Relaxed structures from a DFT study of Er on Ta's site in LiTaO3 (R3c)

They can include metastable forms and reference structures, such as a clean host or a free molecule. Learned potentials proposed many of the starting structures, and made any amorphous part.

A periodic cell (1 Er, 16 Li, 48 O and 15 Ta atoms, charge +1, net moment 1 μB), relaxed in DD-RSH-CAM with forces of up to 0.18 eV/Å left:
80
Lattice="5.1374 -8.8982 0 -5.1374 -8.8982 0 -5.1374 -2.9661 -9.201" pbc="T T T"
Li -2.696 -16.319 -9.17
Li -5.118 -11.911 -9.156
Li -2.562 -7.443 -9.151
Ta -5.229 -6.208 -8.653
Ta -5.181 -14.82 -8.476
Ta -7.68 -10.356 -8.462
Ta -2.592 -10.362 -8.485
O -4.208 -19.244 -7.642
O -1.674 -15.105 -7.584
O -4.542 -13.263 -7.554
O -1.626 -11.714 -7.645
O -4.123 -16.065 -7.49
O -6.788 -15.047 -7.506
O -4.202 -10.589 -7.497
O -7.062 -8.834 -7.501
O -1.93 -8.838 -7.523
O -4.139 -7.28 -7.53
O -6.708 -11.65 -7.442
Li -2.626 -13.381 -7.24
O -4.63 -4.665 -7.207
Li -5.137 -17.588 -6.962
Li -5.126 -8.926 -6.84
Li -7.517 -13.336 -6.691
Ta -2.56 -16.308 -6.165
Ta -5.091 -11.872 -6.173
Er 0.044 -11.539 -6.186
Ta -2.565 -7.432 -6.163
O -0.102 -13.814 -6.09
O -3.623 -17.578 -5.221
O -2.991 -14.689 -5.22
O -6.05 -13.175 -5.191
O -3.411 -12.11 -5.218
O -5.699 -10.36 -5.174
O -3.593 -8.691 -5.193
O -6.083 -7.687 -5.197
O -0.939 -7.597 -5.201
O -3.103 -5.895 -5.185
O -3.28 -3.154 -5.138
O -0.88 -10.16 -4.987
Li -0.21 -5.972 -4.559
Li -2.668 -10.383 -4.51
Li -4.961 -6.16 -4.47
Li -2.515 -1.474 -4.522
Ta -5.154 -8.911 -3.874
Ta -0.062 -8.916 -3.856
Ta -2.574 -4.367 -3.868
Ta -2.764 -13.335 -3.75
O -1.536 -14.55 -2.967
O -1.615 -18.041 -2.89
O 0.927 -13.551 -2.948
O -1.965 -11.816 -2.926
O -4.099 -10.177 -2.895
O 1.021 -10.174 -2.906
O -4.544 -7.345 -2.947
O 0.672 -7.303 -2.945
O -1.511 -5.761 -2.932
O -4.286 -13.476 -2.807
O -1.908 -2.922 -2.818
O -1.619 -9.023 -2.731
Li -5.177 -11.76 -2.315
Li 2.604 -7.429 -2.254
Li -2.625 -7.325 -2.349
Li -0.04 -11.842 -2.247
Ta 0.013 -14.805 -1.591
Ta 2.548 -10.379 -1.551
Ta -0.038 -6.092 -1.623
Ta -2.587 -10.325 -1.538
O -1.056 -16.079 -0.687
O -3.474 -6.16 -0.695
O -0.597 -13.293 -0.599
O -3.64 -11.663 -0.569
O 1.529 -11.652 -0.594
O -0.965 -10.621 -0.598
O 1.933 -8.824 -0.647
O -1.008 -7.306 -0.598
O 1.591 -6.126 -0.619
O -0.739 -4.513 -0.626
O -3.25 -8.905 -0.499
O -0.951 -1.724 -0.548
Li -0.125 -17.724 -0.146

A periodic cell (1 Er, 16 Li, 48 O and 15 Ta atoms), relaxed in DD-RSH-CAM:
80
Lattice="5.1374 -8.8982 0 -5.1374 -8.8982 0 -5.1374 -2.9661 -9.201" pbc="T T T"
Li -5.141 -11.91 -9.165
Li -2.625 -7.41 -9.15
Ta -5.178 -14.855 -8.459
Ta -2.597 -10.354 -8.485
Ta -7.709 -10.384 -8.447
Ta -5.21 -6.027 -8.435
O -1.827 -15.242 -7.703
O -1.647 -11.72 -7.666
O -4.234 -19.301 -7.621
O -6.799 -15.058 -7.505
O -4.544 -13.291 -7.535
O -4.211 -10.594 -7.498
O -1.944 -8.851 -7.497
O -4.134 -7.275 -7.51
O -4.229 -4.476 -7.54
O -4.21 -16.115 -7.43
O -6.702 -11.673 -7.447
O -7.078 -8.904 -7.446
Li -2.61 -13.419 -7.173
Li -5.133 -8.922 -6.838
Li -0.046 -8.792 -6.845
Li -2.426 -4.46 -6.715
O -5.235 -4.981 -6.632
Ta -2.576 -16.333 -6.188
Ta -5.103 -11.877 -6.174
Er 0.023 -11.674 -6.205
Ta -2.559 -7.416 -6.149
O -2.937 -14.663 -5.264
O -3.61 -17.567 -5.181
O -6.048 -13.176 -5.168
O -3.399 -12.1 -5.234
O -5.702 -10.36 -5.182
O -3.587 -8.69 -5.181
O -6.078 -7.677 -5.22
O -0.95 -7.581 -5.175
O -3.111 -5.885 -5.175
O -3.296 -3.146 -5.109
O -0.803 -10.15 -5.046
Li -4.984 -6.121 -4.574
Li -2.618 -10.349 -4.519
Li 2.592 -10.338 -4.535
Li -0.183 -5.978 -4.462
Ta -5.153 -8.913 -3.869
Ta -2.574 -4.358 -3.858
Ta -2.759 -13.333 -3.773
Ta -0.061 -8.908 -3.834
O -1.533 -14.545 -2.986
O -1.952 -11.816 -2.951
O -1.626 -18.038 -2.893
O -4.291 -13.495 -2.853
O 0.921 -13.538 -2.936
O -4.116 -10.179 -2.896
O 1.009 -10.172 -2.883
O -4.543 -7.348 -2.94
O 0.622 -7.275 -2.924
O -1.543 -5.735 -2.87
O -1.632 -9.047 -2.762
O -1.91 -2.926 -2.786
Li -2.61 -7.36 -2.307
Li 2.55 -7.408 -2.257
Li -0.024 -11.834 -2.224
Li -0.038 -2.918 -2.124
Ta 0.012 -14.807 -1.591
Ta -0.064 -6.006 -1.552
Ta -2.607 -10.371 -1.528
Ta 2.547 -10.37 -1.537
O -1.055 -16.078 -0.682
O -3.486 -6.148 -0.665
O -0.615 -13.295 -0.607
O -3.644 -11.684 -0.621
O 1.513 -11.655 -0.593
O -0.98 -10.631 -0.588
O 1.907 -8.819 -0.647
O -1.02 -7.275 -0.569
O 1.608 -6.131 -0.625
O -0.61 -4.422 -0.57
O -3.235 -8.889 -0.536
O -0.979 -1.696 -0.509
Li 5.049 -8.827 -0.051
Li 2.566 -13.312 -0.036

A periodic cell (1 Er, 16 Li, 48 O and 15 Ta atoms, charge -2), relaxed in DD-RSH-CAM with forces of up to 0.21 eV/Å left:
80
Lattice="5.1374 -8.8982 0 -5.1374 -8.8982 0 -5.1374 -2.9661 -9.201" pbc="T T T"
Li -5.153 -11.835 -9.198
Li -7.665 -7.414 -9.198
Li -2.58 -7.45 -9.199
Li 0.003 -11.863 -9.114
Ta -5.138 -14.834 -8.475
Ta -7.698 -10.361 -8.485
Ta -2.591 -10.385 -8.485
Ta -5.121 -5.951 -8.486
O -4.196 -19.365 -7.649
O -1.681 -11.748 -7.643
O -4.392 -4.48 -7.65
O -4.129 -16.125 -7.513
O -6.762 -15.053 -7.516
O -1.621 -15.069 -7.511
O -4.517 -13.305 -7.52
O -6.687 -11.666 -7.508
O -4.22 -10.596 -7.521
O -1.961 -8.851 -7.516
O -7.066 -8.838 -7.524
O -4.122 -7.255 -7.517
Li -2.541 -13.367 -6.864
Li -5.138 -8.899 -6.909
Li -0.028 -8.914 -6.86
Li -2.562 -4.421 -6.862
Ta -2.587 -16.312 -6.169
Ta -5.128 -11.887 -6.169
Er 0.004 -11.868 -6.164
Ta -2.553 -7.403 -6.169
O -3.573 -17.625 -5.217
O -3.252 -14.837 -5.201
O -1.113 -13.395 -5.151
O -6.069 -13.194 -5.198
O -3.496 -12.08 -5.217
O -5.728 -10.343 -5.205
O -0.759 -10.133 -5.155
O -3.579 -8.689 -5.198
O -6.093 -7.655 -5.201
O -0.948 -7.559 -5.195
O -3.196 -5.883 -5.222
O -3.255 -3.165 -5.148
Li -7.674 -10.369 -4.57
Li -2.585 -10.361 -4.566
Li -5.136 -5.962 -4.572
Li 0.004 -5.931 -4.507
Ta -2.521 -13.363 -3.89
Ta -5.138 -8.902 -3.887
Ta -0.035 -8.933 -3.891
Ta -2.578 -4.399 -3.89
O -1.622 -18.034 -2.919
O -4.214 -13.582 -2.932
O 0.932 -13.564 -2.921
O -1.937 -11.816 -2.922
O -4.118 -10.184 -2.916
O 1.011 -10.207 -2.916
O -4.53 -7.368 -2.923
O 0.623 -7.354 -2.931
O -1.542 -5.758 -2.928
O -1.589 -14.658 -2.832
O -1.624 -9.092 -2.837
O -1.917 -2.943 -2.835
Li 0.002 -11.867 -2.266
Li -2.541 -7.376 -2.256
Li 2.523 -7.411 -2.252
Li 0.024 -3.009 -2.254
Ta 0.001 -14.839 -1.575
Ta -2.571 -10.382 -1.576
Ta 2.575 -10.382 -1.575
Ta 0.003 -5.933 -1.633
O -3.577 -11.718 -0.67
O 1.923 -8.834 -0.672
O -3.473 -6.139 -0.67
O -0.997 -16.118 -0.607
O -0.598 -13.301 -0.608
O 1.554 -11.666 -0.601
O -0.945 -10.618 -0.601
O -3.18 -8.869 -0.61
O -1.01 -7.227 -0.641
O 1.627 -6.161 -0.639
O -0.609 -4.407 -0.642
O -0.952 -1.704 -0.604

A periodic cell (1 Er, 16 Li, 48 O and 15 Ta atoms, charge -1, net moment 1 μB), relaxed in DD-RSH-CAM:
80
Lattice="5.1374 -8.8982 0 -5.1374 -8.8982 0 -5.1374 -2.9661 -9.201" pbc="T T T"
Li -2.564 -16.305 -9.181
Li -5.154 -11.827 -9.193
Li 0.003 -11.838 -9.168
Ta -5.139 -14.813 -8.485
Ta -7.69 -10.357 -8.491
Ta -2.595 -10.405 -8.486
Ta -5.123 -5.948 -8.479
O -4.355 -4.489 -7.652
O -4.201 -19.352 -7.647
O -1.668 -11.758 -7.648
O -4.1 -16.11 -7.537
O -6.743 -15.088 -7.504
O -1.605 -15.058 -7.486
O -4.52 -13.296 -7.526
O -6.693 -11.668 -7.511
O -4.221 -10.601 -7.52
O -1.933 -8.888 -7.498
O -7.069 -8.838 -7.514
O -4.112 -7.266 -7.522
Li -5.102 -17.72 -7.069
Li -7.653 -13.351 -6.862
Li -2.559 -13.357 -6.865
Li -5.148 -8.916 -6.908
Ta -2.594 -16.314 -6.167
Ta -5.14 -11.88 -6.171
Er 0.048 -11.924 -6.233
Ta -2.577 -7.434 -6.184
O -3.62 -17.643 -5.237
O -3.255 -14.839 -5.191
O -6.079 -13.204 -5.212
O -3.511 -12.094 -5.218
O -5.74 -10.345 -5.202
O -3.604 -8.706 -5.213
O -6.105 -7.653 -5.192
O -0.94 -7.697 -5.206
O -3.16 -5.912 -5.217
O -1.101 -13.371 -5.149
O -0.914 -10.225 -5.079
O -3.265 -3.179 -5.141
Li -7.691 -10.377 -4.589
Li -5.134 -5.955 -4.562
Li -2.756 -10.393 -4.52
Li -0.004 -5.89 -4.529
Ta -2.515 -13.356 -3.895
Ta -5.158 -8.886 -3.885
Ta -2.567 -4.408 -3.886
Ta 0.022 -8.811 -3.797
O -1.93 -11.782 -2.953
O 0.993 -10.217 -2.958
O -1.636 -18.037 -2.92
O -4.205 -13.568 -2.911
O 0.943 -13.576 -2.926
O -4.101 -10.167 -2.932
O -4.537 -7.362 -2.928
O 0.691 -7.339 -2.896
O -1.504 -5.77 -2.942
O -1.584 -14.64 -2.832
O -1.577 -9.056 -2.806
O -1.91 -2.947 -2.835
Li -5.098 -11.877 -2.284
Li 0.005 -11.874 -2.265
Li -2.538 -7.36 -2.25
Li 2.583 -7.385 -2.202
Ta 0.008 -14.832 -1.577
Ta -2.573 -10.374 -1.574
Ta 2.585 -10.389 -1.575
Ta 0.001 -5.874 -1.595
O -3.582 -11.712 -0.682
O 1.921 -8.833 -0.685
O -3.47 -6.135 -0.668
O -1.007 -16.115 -0.621
O -0.593 -13.297 -0.61
O 1.547 -11.661 -0.617
O -0.95 -10.618 -0.595
O -3.178 -8.857 -0.619
O -1 -7.205 -0.632
O 1.625 -6.143 -0.616
O -0.635 -4.386 -0.618
O -0.954 -1.7 -0.598
Li -2.559 -13.378 -0.017

A periodic cell (1 Er, 16 Li, 48 O and 15 Ta atoms, charge +4, net moment 2 μB), relaxed in DD-RSH-CAM with forces of up to 0.21 eV/Å left:
80
Lattice="5.1374 -8.8982 0 -5.1374 -8.8982 0 -5.1374 -2.9661 -9.201" pbc="T T T"
Li -2.692 -16.24 -9.184
Li -7.615 -16.199 -9.096
Li -5.092 -11.915 -9.144
O -0.618 -12.536 -8.609
Ta -2.671 -10.22 -8.645
Ta -5.18 -6.323 -8.588
Ta -5.097 -14.84 -8.451
Ta -7.569 -10.404 -8.374
O -1.643 -12.035 -7.803
O -4.115 -19.275 -7.61
O -3.994 -16.094 -7.507
O -6.723 -15.136 -7.488
O -4.529 -13.323 -7.458
O -4.117 -10.673 -7.483
O -1.935 -8.924 -7.463
O -4.093 -7.326 -7.462
O -6.657 -11.71 -7.39
O -6.949 -8.848 -7.42
O -1.447 -14.995 -7.341
Li -5.107 -17.7 -7.112
Li -2.689 -13.549 -6.957
Li -5.061 -8.995 -6.802
Li -7.298 -13.461 -6.61
Er 0.069 -11.732 -6.226
Ta -2.504 -16.358 -6.122
Ta -5.049 -11.884 -6.135
Ta -2.528 -7.441 -6.139
O -3.117 -5.867 -5.251
O -3.108 -14.759 -5.194
O -3.389 -12.097 -5.184
O -0.894 -7.582 -5.17
O -3.537 -17.6 -5.135
O -6.033 -13.169 -5.118
O -5.656 -10.356 -5.147
O -0.774 -10.23 -5.116
O -3.54 -8.689 -5.101
O -6.058 -7.658 -5.064
O -3.291 -3.2 -5.136
O -0.902 -13.412 -5.013
Li -5.107 -14.842 -4.743
Li -7.618 -10.385 -4.71
Li -4.977 -6.064 -4.649
Li -2.571 -10.38 -4.521
Ta -0.099 -8.926 -3.966
Ta -5.097 -8.928 -3.852
Ta -2.678 -13.335 -3.809
Ta -2.575 -4.374 -3.85
O 0.906 -13.61 -2.924
O -4.266 -13.538 -2.858
O 0.966 -10.229 -2.91
O 0.65 -7.371 -2.903
O -1.604 -5.811 -2.854
O -1.568 -18.087 -2.81
O -1.684 -14.695 -2.807
O -1.976 -11.87 -2.819
O -4.124 -10.191 -2.776
O -1.61 -9.133 -2.817
O -1.917 -2.952 -2.755
Li -2.588 -16.419 -2.654
O -4.525 -7.429 -2.739
Li -5.157 -11.84 -2.609
Li -2.583 -7.524 -2.362
Li -0.068 -11.877 -2.217
Ta -0.172 -14.776 -1.689
Ta 2.369 -10.332 -1.679
Ta -0.071 -6.076 -1.732
Ta -2.541 -10.357 -1.499
Li -4.961 -8.595 -0.916
O 1.906 -8.795 -0.69
O -1.004 -16.068 -0.56
O -0.582 -13.303 -0.576
O 1.55 -11.655 -0.579
O -3.093 -8.802 -0.575
O -0.986 -7.238 -0.567
O -0.762 -4.48 -0.592
O -0.931 -10.64 -0.547
O -3.485 -6.05 -0.529
O 1.565 -6.044 -0.544
O -3.653 -11.548 -0.375
O -1.054 -1.665 -0.279

A periodic cell (1 Er, 16 Li, 48 O and 15 Ta atoms, charge +3, net moment 1 μB), relaxed in DD-RSH-CAM with forces of up to 0.19 eV/Å left:
80
Lattice="5.1374 -8.8982 0 -5.1374 -8.8982 0 -5.1374 -2.9661 -9.201" pbc="T T T"
Li -2.668 -16.336 -9.176
Li -5.197 -11.928 -9.156
Ta -5.19 -6.156 -8.603
Ta -5.154 -14.842 -8.496
Ta -2.62 -10.44 -8.534
Ta -7.715 -10.346 -8.447
O -1.678 -11.792 -7.672
O -4.236 -19.381 -7.606
O -4.116 -7.331 -7.556
O -4.085 -16.064 -7.506
O -6.767 -15.133 -7.536
O -1.576 -14.996 -7.463
O -4.609 -13.279 -7.518
O -4.204 -10.597 -7.481
O -1.873 -8.937 -7.49
O -7.104 -8.814 -7.496
O -6.725 -11.634 -7.436
Li -2.709 -13.41 -7.214
O -4.239 -4.716 -7.21
Li -7.384 -13.417 -6.957
Li -5.025 -17.719 -6.893
Li -5.178 -8.907 -6.846
Er -0.066 -11.728 -6.254
Ta -2.517 -7.609 -6.32
Ta -2.557 -16.265 -6.166
Ta -5.121 -11.833 -6.172
O -4.502 -5.236 -5.94
O -3.319 -5.709 -5.4
O -3.646 -17.494 -5.208
O -3.049 -14.666 -5.202
O -6.199 -13.146 -5.202
O -3.454 -12.11 -5.207
O -5.722 -10.338 -5.176
O -3.597 -8.681 -5.201
O -6.107 -7.688 -5.173
O -1.042 -7.533 -5.156
O -0.775 -10.159 -5.083
O -3.279 -2.926 -5.024
Li -0.084 -5.983 -4.651
Li -2.514 -19.01 -4.534
Li -2.606 -10.365 -4.492
Li -0.147 -15.07 -4.327
Ta -5.122 -8.913 -3.868
Ta -0.051 -8.922 -3.866
Ta -2.809 -13.315 -3.737
Ta -2.454 -4.376 -3.723
O -1.542 -14.541 -2.994
O 0.946 -13.51 -3.001
O -1.607 -18.051 -2.886
O -1.964 -11.811 -2.948
O -4.093 -10.176 -2.897
O 1.047 -10.175 -2.926
O -4.549 -7.326 -2.945
O 0.634 -7.286 -2.929
O -1.588 -5.798 -2.894
O -4.342 -13.477 -2.806
O -1.62 -9.061 -2.78
O -1.853 -2.955 -2.734
Li -2.529 -16.305 -2.374
Li -0.035 -11.831 -2.265
Li -2.635 -7.406 -2.296
Li -5.111 -11.731 -2.222
Ta 0 -14.801 -1.585
Ta -0.013 -6.087 -1.569
Ta 2.571 -10.359 -1.537
Ta -2.573 -10.332 -1.542
O -1.066 -16.072 -0.687
O -3.505 -6.149 -0.659
O -0.608 -13.275 -0.639
O -3.634 -11.665 -0.603
O 1.555 -11.644 -0.584
O -0.96 -10.621 -0.594
O 1.88 -8.822 -0.646
O -1.02 -7.293 -0.576
O 1.6 -6.127 -0.599
O -0.709 -4.487 -0.569
O -3.225 -8.874 -0.542
O -0.939 -1.696 -0.531
Li -0.057 -17.699 -0.2
Li -2.568 -13.32 -0.086

A periodic cell (16 Li, 48 O and 16 Ta atoms), relaxed in HSE06 with forces of up to 0.17 eV/Å left:
80
Lattice="5.1374 -8.8982 0 -5.1374 -8.8982 0 -5.1374 -2.9661 -9.201" pbc="T T T"
Li -5.149 -11.845 -9.195
Li -7.687 -7.431 -9.194
Li -2.603 -7.439 -9.189
Ta -5.152 -14.832 -8.482
Ta -7.751 -10.393 -8.493
Ta -2.566 -10.407 -8.49
Ta -5.144 -5.903 -8.489
O -4.203 -19.468 -7.486
O -4.148 -16.137 -7.512
O -6.785 -15.045 -7.523
O -1.639 -15.043 -7.531
O -4.52 -13.303 -7.525
O -6.715 -11.681 -7.525
O -1.603 -11.691 -7.481
O -4.221 -10.598 -7.536
O -1.953 -8.856 -7.537
O -7.087 -8.845 -7.543
O -4.146 -7.239 -7.53
O -4.501 -4.424 -7.486
Li -5.149 -8.898 -6.987
Li -2.581 -13.361 -6.889
Li -0.026 -8.901 -6.885
Li -2.57 -4.453 -6.888
Ta -2.572 -16.328 -6.201
Ta -5.151 -11.862 -6.199
Ta -0.011 -11.866 -6.209
Ta -2.587 -7.425 -6.201
O -3.566 -17.617 -5.217
O -3.2 -14.78 -5.239
O -6.161 -13.169 -5.234
O -1.017 -13.163 -5.221
O -3.521 -12.072 -5.221
O -5.785 -10.335 -5.227
O -0.626 -10.33 -5.228
O -3.576 -8.732 -5.219
O -6.076 -7.617 -5.221
O -0.942 -7.637 -5.235
O -3.208 -5.898 -5.228
O -3.519 -3.192 -5.221
Li -0.017 -14.804 -4.62
Li -2.549 -10.394 -4.622
Li -0.008 -5.941 -4.582
Li -2.59 -1.513 -4.608
Ta -2.593 -13.355 -3.907
Ta -5.154 -8.897 -3.912
Ta -0.013 -8.889 -3.9
Ta -2.581 -4.457 -3.901
O -1.619 -18.006 -2.889
O -1.577 -14.643 -2.927
O -4.219 -13.565 -2.935
O 0.916 -13.567 -2.928
O -1.955 -11.809 -2.938
O -4.163 -10.179 -2.88
O 0.998 -10.205 -2.925
O -1.638 -9.117 -2.932
O -4.528 -7.394 -2.889
O 0.623 -7.365 -2.94
O -1.58 -5.755 -2.927
O -1.961 -2.92 -2.94
Li -0.011 -11.868 -2.319
Li -2.57 -7.424 -2.279
Li 2.556 -7.401 -2.29
Li -0.025 -2.978 -2.269
Ta -0.014 -14.806 -1.596
Ta -2.552 -10.404 -1.603
Ta 2.531 -10.402 -1.599
Ta -0.016 -5.938 -1.584
Li -5.145 -8.906 -0.724
O -3.187 -8.843 -0.653
O -1.03 -16.131 -0.644
O -0.649 -13.291 -0.627
O -3.576 -11.683 -0.623
O 1.554 -11.703 -0.617
O -0.933 -10.591 -0.621
O 1.933 -8.863 -0.622
O -1.022 -7.232 -0.624
O 1.618 -6.155 -0.624
O -3.527 -6.142 -0.612
O -0.631 -4.396 -0.637
O -0.94 -1.716 -0.646

A periodic cell (16 Li, 48 O and 16 Ta atoms), relaxed in DD-RSH-CAM with forces of up to 0.12 eV/Å left:
80
Lattice="5.1374 -8.8982 0 -5.1374 -8.8982 0 -5.1374 -2.9661 -9.201" pbc="T T T"
Li -2.579 -16.309 -9.173
Li -5.157 -11.874 -9.173
Li -0.01 -11.863 -9.187
Li -2.578 -7.415 -9.194
Ta -5.158 -14.833 -8.496
Ta -7.721 -10.38 -8.5
Ta -2.592 -10.385 -8.497
Ta -5.157 -5.937 -8.502
O -4.21 -19.511 -7.544
O -4.142 -16.117 -7.528
O -6.78 -15.06 -7.534
O -1.645 -15.073 -7.545
O -4.544 -13.301 -7.535
O -6.705 -11.667 -7.536
O -1.576 -11.669 -7.535
O -4.214 -10.612 -7.538
O -7.114 -8.851 -7.538
O -1.984 -8.849 -7.545
O -4.141 -7.219 -7.531
O -4.546 -4.403 -7.544
Li -2.592 -13.357 -6.884
Li -5.163 -8.906 -6.881
Li -0.009 -8.904 -6.895
Li -2.592 -4.45 -6.888
Ta -2.584 -16.319 -6.192
Ta -5.155 -11.868 -6.194
Ta -0.013 -11.868 -6.205
Ta -2.587 -7.421 -6.2
O -3.594 -17.606 -5.232
O -3.186 -14.779 -5.246
O -6.165 -13.151 -5.23
O -1.031 -13.15 -5.237
O -3.528 -12.091 -5.231
O -5.76 -10.332 -5.238
O -0.622 -10.335 -5.248
O -3.598 -8.706 -5.228
O -0.96 -7.651 -5.239
O -6.096 -7.647 -5.231
O -3.191 -5.887 -5.238
O -3.527 -3.196 -5.241
Li -0.012 -14.839 -4.58
Li -2.581 -10.381 -4.586
Li 2.556 -10.379 -4.601
Li -0.013 -5.933 -4.592
Ta -2.585 -13.347 -3.896
Ta -5.156 -8.901 -3.89
Ta -0.021 -8.902 -3.901
Ta -2.59 -4.454 -3.895
O -1.639 -18.026 -2.931
O -1.569 -14.632 -2.932
O -4.212 -13.577 -2.941
O 0.922 -13.572 -2.939
O -1.968 -11.817 -2.939
O -4.138 -10.19 -2.93
O 0.995 -10.188 -2.933
O -1.646 -9.132 -2.941
O -4.542 -7.366 -2.937
O 0.585 -7.366 -2.946
O -1.578 -5.737 -2.934
O -1.977 -2.919 -2.939
Li -0.021 -11.868 -2.303
Li -2.595 -7.431 -2.293
Li 2.554 -7.428 -2.276
Li -0.025 -2.972 -2.309
Ta -0.016 -14.831 -1.595
Ta -2.584 -10.388 -1.594
Ta 2.551 -10.386 -1.599
Ta -0.016 -5.936 -1.602
O -1.032 -16.116 -0.636
O -0.626 -13.299 -0.637
O -3.59 -11.67 -0.627
O 1.537 -11.669 -0.631
O -0.959 -10.607 -0.63
O -3.189 -8.847 -0.645
O 1.945 -8.849 -0.645
O -1.032 -7.217 -0.634
O -3.53 -6.158 -0.632
O 1.608 -6.165 -0.643
O -0.619 -4.401 -0.647
O -0.962 -1.716 -0.631

A periodic cell (1 Er, 16 Li, 48 O and 15 Ta atoms, charge -1, net moment 1 μB), relaxed in HSE06 with forces of up to 0.10 eV/Å left:
80
Lattice="5.1374 -8.8982 0 -5.1374 -8.8982 0 -5.1374 -2.9661 -9.201" pbc="T T T"
Li -5.133 -11.87 -9.179
Li -0.015 -11.889 -9.179
Li -2.586 -7.454 -9.184
Ta -5.151 -14.842 -8.491
Ta -7.701 -10.369 -8.477
Ta -2.59 -10.388 -8.48
Ta -5.101 -5.938 -8.481
O -4.212 -19.31 -7.632
O -4.531 -13.279 -7.552
O -1.693 -11.773 -7.623
O -4.372 -4.452 -7.649
O -4.11 -16.102 -7.503
O -6.775 -15.048 -7.529
O -1.606 -15.007 -7.497
O -6.71 -11.669 -7.482
O -4.225 -10.583 -7.514
O -1.931 -8.851 -7.522
O -7.041 -8.819 -7.535
O -4.118 -7.264 -7.52
Li -2.656 -13.369 -7.017
Li -5.114 -8.903 -6.91
Li -0.016 -8.847 -6.862
Li -2.561 -4.449 -6.867
Ta -2.54 -16.321 -6.193
Ta -5.118 -11.894 -6.169
Er 0.029 -11.808 -6.222
Ta -2.549 -7.417 -6.172
O -3.557 -17.585 -5.213
O -3.122 -14.744 -5.227
O -6.058 -13.208 -5.189
O -3.445 -12.099 -5.241
O -5.737 -10.35 -5.202
O -3.561 -8.713 -5.201
O -6.049 -7.656 -5.22
O -0.918 -7.548 -5.215
O -3.182 -5.882 -5.23
O -3.272 -3.147 -5.153
O -0.948 -13.483 -5.063
O -0.752 -10.137 -5.149
Li -2.568 -10.377 -4.588
Li -5.016 -6.093 -4.52
Li -0.058 -5.959 -4.505
Li -2.538 -1.479 -4.547
Ta -5.14 -8.925 -3.889
Ta -0.032 -8.917 -3.886
Ta -2.589 -4.396 -3.896
Ta -2.637 -13.372 -3.798
O 0.886 -13.558 -2.958
O -1.9 -11.814 -2.966
O -1.63 -18.027 -2.926
O -4.258 -13.511 -2.897
O -4.109 -10.203 -2.918
O 1.015 -10.202 -2.923
O -4.534 -7.351 -2.948
O 0.635 -7.306 -2.949
O -1.557 -5.763 -2.915
O -1.652 -14.654 -2.793
O -1.629 -9.058 -2.836
O -1.914 -2.94 -2.842
Li 0.006 -11.862 -2.259
Li -2.574 -7.369 -2.287
Li 2.501 -7.42 -2.232
Li -0.031 -2.976 -2.189
Ta -0.004 -14.852 -1.574
Ta -2.566 -10.367 -1.579
Ta 2.572 -10.378 -1.573
Ta -0.038 -5.963 -1.592
O -3.563 -11.726 -0.679
O 1.912 -8.827 -0.672
O -3.467 -6.135 -0.681
O -0.992 -16.146 -0.611
O -0.608 -13.302 -0.609
O 1.562 -11.681 -0.608
O -0.927 -10.611 -0.624
O -3.195 -8.866 -0.603
O -1.002 -7.265 -0.613
O 1.619 -6.15 -0.627
O -0.631 -4.406 -0.624
O -0.929 -1.695 -0.623
Li -2.533 -4.435 -0.027

A periodic cell (1 Er, 16 Li, 48 O and 15 Ta atoms, charge -1, net moment 1 μB), relaxed in DD-RSH-CAM with forces of up to 0.14 eV/Å left:
80
Lattice="5.1374 -8.8982 0 -5.1374 -8.8982 0 -5.1374 -2.9661 -9.201" pbc="T T T"
Li -5.134 -11.872 -9.186
Li -0.018 -11.889 -9.189
Li -2.585 -7.457 -9.19
Ta -5.152 -14.843 -8.492
Ta -7.694 -10.361 -8.476
Ta -2.592 -10.387 -8.483
Ta -5.099 -5.941 -8.486
O -4.384 -4.459 -7.656
O -4.197 -19.308 -7.646
O -1.699 -11.762 -7.628
O -4.102 -16.085 -7.503
O -6.763 -15.064 -7.526
O -1.594 -15.02 -7.496
O -4.553 -13.283 -7.548
O -6.706 -11.654 -7.477
O -4.217 -10.597 -7.513
O -1.949 -8.858 -7.516
O -7.052 -8.816 -7.531
O -4.111 -7.249 -7.519
Li -2.659 -13.377 -7.017
Li -5.11 -8.904 -6.915
Li -0.018 -8.845 -6.87
Li -2.562 -4.45 -6.871
Ta -2.542 -16.313 -6.189
Ta -5.12 -11.894 -6.167
Er 0.038 -11.795 -6.236
Ta -2.549 -7.416 -6.173
O -3.563 -17.568 -5.212
O -3.108 -14.743 -5.226
O -6.062 -13.193 -5.184
O -3.454 -12.112 -5.24
O -5.721 -10.353 -5.199
O -3.567 -8.697 -5.2
O -6.06 -7.665 -5.214
O -0.93 -7.559 -5.211
O -3.167 -5.889 -5.223
O -0.741 -10.135 -5.142
O -3.277 -3.159 -5.14
O -0.936 -13.465 -5.043
Li -2.57 -10.374 -4.596
Li -2.535 -1.482 -4.552
Li -5.014 -6.098 -4.52
Li -0.072 -5.96 -4.506
Ta -5.139 -8.924 -3.892
Ta -0.03 -8.918 -3.889
Ta -2.59 -4.396 -3.893
Ta -2.648 -13.377 -3.795
O 0.902 -13.573 -2.95
O -1.921 -11.825 -2.962
O -1.616 -18.042 -2.922
O -4.254 -13.527 -2.89
O -4.103 -10.183 -2.916
O 1.022 -10.186 -2.921
O -4.552 -7.355 -2.946
O 0.618 -7.307 -2.943
O -1.548 -5.753 -2.911
O -1.646 -14.636 -2.795
O -1.614 -9.072 -2.833
O -1.931 -2.946 -2.835
Li 0.006 -11.864 -2.264
Li -2.571 -7.371 -2.301
Li 2.502 -7.419 -2.24
Li -0.035 -2.976 -2.195
Ta -0.001 -14.849 -1.575
Ta -2.566 -10.368 -1.583
Ta 2.572 -10.378 -1.577
Ta -0.04 -5.964 -1.588
O -3.57 -11.712 -0.679
O 1.926 -8.829 -0.673
O -3.473 -6.148 -0.685
O -0.999 -16.128 -0.611
O -0.591 -13.307 -0.606
O 1.553 -11.662 -0.607
O -0.94 -10.626 -0.62
O -3.173 -8.868 -0.603
O -1.006 -7.251 -0.61
O 1.608 -6.163 -0.625
O -0.617 -4.41 -0.625
O -0.943 -1.707 -0.62
Li -2.531 -4.429 -0.038
